NaBaBi (P-62m): calculated and measured properties

Lattice constant a: calculated: GGA-PBEsol 8.56 Å | experiment: 8.591 Å (diffraction)
Lattice constant c: calculated: GGA-PBEsol 5.102 Å | experiment: 5.091 Å (diffraction)
Volume: calculated: r²SCAN 37.2 Å³/atom; r2SCAN+rVV10 36.46 Å³/atom; SevenNet-0 (machine-learned potential) 38.33 Å³/atom; SevenNet-l3i5 (machine-learned potential) 37.81 Å³/atom; GGA-PBEsol 35.97 Å³/atom; GGA-PBE 37.66 Å³/atom; HSEsol 35.87 Å³/atom; PET-OMat-S+D3(BJ) (machine-learned potential) 36.12 Å³/atom; HSE 37.1 Å³/atom | experiment: 36.16 Å³/atom (diffraction)